Q: What does EAM (force field) give for AgCuAl2 (space group Pmm2) (remark: doubtful: it relaxed to a cell whose proportions differ from the given one's by over 8%)?
A: The Voigt–Reuss–Hill shear modulus is 33.40 GPa, the isotropic Young's modulus in the Voigt–Reuss–Hill (VRH) scheme is 91.14 GPa, the Poisson's ratio (Hill) is 0.364, the v_L (polycrystal) is 5.132 km/s, the isotropic aggregate V_S is 2.371 km/s and the Debye temperature (elastic) is 317.3 K.

Task: estimate the GGA-PBE result for In2GaAlO6 (space group #146) (+1.6% (0001) biaxial strain).
Answer: V/N 11 Å³/atom

Q: What does DFT-LDA give for PdCuNiSn (space group Pmn21)?
A: The D(E) averaged from about 0.2 eV below to about 0.2 eV above E_F is 0.477 states/eV per atom.

Task: estimate the GGA-PBE result for TiBrCl (space group Imma).
Answer: mass density 3.992 g/cm^3, average distance from each atom to its closest neighbor 2.754 angstrom, lattice parameter a 6.488 angstrom, unit-cell parameter b 12.94 angstrom and length of lattice vector c 6.468 angstrom

When Mo0.5W0.5Se2 (monolayer, P63/mmc) is measured, the optical gap is 1.57 eV (monolayer, 300 K, photoluminescence).
Task: estimate the rev-vdW-DF2 result for WMoSe4 (space group #187) (under biaxial strain of +2.4% in the (0001) plane, other dimensions fixed).
Answer: calculated band-gap energy 0.7 eV

When YAlO3 (P63/mmc) is measured, the volume is 12.34 Å³/atom (diffraction).
Task: estimate the PBE+U result for cubic perovskite YAlO3 (space group Pm-3m).
Answer: V/N 10 Å³/atom

Task: estimate the r²SCAN result for a nanosheet of In2SeS (remark: doubtful).
Answer: CBM depth below vacuum 4.4 eV

Q: What does RPBE give for CsLiMoSe4 (space group #216)?
A: The enthalpy of formation is -0.8 eV/atom.

Task: estimate the GGA-PBEsol result for Co4GeSi3 (space group #146) (at a pressure of 12 GPa).
Answer: V/N 10 Å³/atom

Task: estimate the PBE+D3(BJ) result for In2TeP (space group #74) (at a pressure of 4 GPa).
Answer: V/N 24 Å³/atom

Q: What does PBE0 give for Sn3Ge3Si2 (space group #25) (-1% uniaxial deformation along [010])?
A: The calculated band-gap energy is 0.0 eV.

Q: What does PET-MAD-S 1.6 (machine-learned potential) give for TaSi3C2Ge2 (space group P3m1)?
A: The bulk modulus B is 122 GPa.

Q: What does GGA-PBE give for HfTiN2 (space group #12) (+0.8% (001) biaxial strain)?
A: The calculated band-gap energy is 0.0 eV.

Task: estimate the PET-OMat-S (machine-learned potential) result for AgCu3InBi (space group P-6m2) (remark: without LO-TO splitting).
Answer: highest phonon wavenumber at q = 0 (without LO–TO splitting) 169 cm-1

Q: What does PBE+D3(BJ) give for WMo3S6Se2 (space group #156) (+2% (0001) biaxial strain)?
A: The elastic strain energy is 11.06 meV per atom and the mean in-plane stress σ_∥ (positive = tensile) is 5.021 GPa.

Q: What does DFT-LDA give for Sn4S3Se5 (space group #156)?
A: The enthalpy of formation is -0.3 eV/atom.

Q: What does GGA-PBEsol give for Cr3Se4 (space group #12) (AFM, alternating (010) planes)?
A: The magnetic moment is 0.0 Bohr magnetons per atom.

Task: estimate the DFT-LDA result for BaPbHf2O6 (space group #123) (at a pressure of 5 GPa) (remark: doubtful).
Answer: harmonic average of the effective mass of holes over crystal directions 1.443 m_0

Experiment gives Sr3Ru2O7 (I4/mmm) a = 3.89, c = 20.732 Å (body-centred tetragonal, n=2 Ruddlesden-Popper, single crystal).
Task: estimate the GGA-PBE result for bilayer strontium ruthenate (space group #139).
Answer: lattice parameter a 3.970 angstrom, length of lattice vector c 20.44 angstrom, mass density 5.948 g/cm^3 and average distance from each atom to its closest neighbor 2.136 angstrom

In experiments on BAs (cubic, F-43m), the bulk modulus is 148 GPa.
Task: estimate the DFT-LDA result for wurtzite boron arsenide (space group #186).
Answer: bulk modulus B 149 GPa

Task: estimate the GGA-PBEsol result for PbRu3O8 (space group #65) (-0.5% (001) biaxial strain).
Answer: V/N 11 Å³/atom

Task: estimate the MACE-MPA-0 (machine-learned potential) result for NaGdGa6 (space group #123).
Answer: V/N 20 Å³/atom

Task: estimate the GGA-PBE result for Ge3C (space group #10) (+1.2% (001) biaxial strain).
Answer: calculated band-gap energy 0.0 eV

Q: What does PET-OMat-S (machine-learned potential) give for HgMn3Te4 (space group P-3m1)?
A: The lowest q = 0 optical phonon frequency ν_opt (minus sign if imaginary) is 15.07 cm-1.

Experiment gives unstrained SrTiO3 (cubic perovskite, Pm-3m) a highest zone-centre phonon of 546 cm⁻¹ (earlier experimental reports).
Task: estimate the DFT-LDA result for cubic strontium titanate (space group #221) (+4.5% (001) biaxial strain) (remark: without LO-TO splitting).
Answer: highest phonon wavenumber at q = 0 (without LO–TO splitting) 565 cm-1

Task: estimate the r²SCAN result for a nanosheet of BiSbSe3 (remark: doubtful).
Answer: CBM depth below vacuum 5.0 eV

Task: estimate the PET-OMat-S (machine-learned potential) result for CoFeN2 (space group #115) (+0.8% (001) biaxial strain).
Answer: lowest q = 0 optical phonon frequency ν_opt (minus sign if imaginary) 117.2 cm-1

In experiments on PbZrO3 (Pbam), the volume is 14.27 Å³/atom (100 K, diffraction).
Task: estimate the GGA-PBE result for cubic lead zirconate (space group #221).
Answer: V/N 15 Å³/atom

Task: estimate the r²SCAN result for Ga13Ge2 (space group #166) (remark: doubtful).
Answer: D(E) averaged from about 0.4 eV below to about 0.4 eV above E_F 0.247 states/eV per atom

Task: estimate the r²SCAN result for a nanosheet of ferric chloride.
Answer: lattice parameter a 6.114 angstrom, average distance from each atom to its closest neighbor 2.381 angstrom and vertical distance between the top and bottom atoms 2.714 angstrom

Task: estimate the RPBE result for Ba6AgIn (space group #187) (at a pressure of 1 GPa).
Answer: calculated band-gap energy 0.0 eV

Q: What does GGA-PBEsol give for chromium(II,III) fluoride (space group #15) (remark: doubtful: it includes the strain energy of another functional's geometry)?
A: The enthalpy of formation is -2.4 eV/atom.